optB86b-vdW predicts that Ni2Si (Pnma) has a rigidity modulus μ of the isotropic aggregate of 62.5 GPa, an isotropic modulus of elasticity E of 170 GPa, a Poisson's ratio (polycrystalline average) of 0.358, a second-order elastic constant C11 of 226 GPa, a second-order elastic constant C12 of 156 GPa and a second-order elastic constant C13 of 149 GPa. Experiment gives it a Young's modulus of 160.88 GPa.
rVV10 gives matlockite-type SrClF (P4/nmm) a rigidity modulus μ of the isotropic aggregate of 26.5 GPa, an isotropic modulus of elasticity E of 68.6 GPa, a Poisson's ratio (polycrystalline average) of 0.293, a second-order elastic constant C11 of 92.2 GPa, a second-order elastic constant C12 of 30.5 GPa and a second-order elastic constant C13 of 43.1 GPa. Experiment gives it a C11 of 93.8 GPa (ultrasonic and Brillouin scattering) and a C12 of 29.6 GPa (ultrasonic and Brillouin scattering).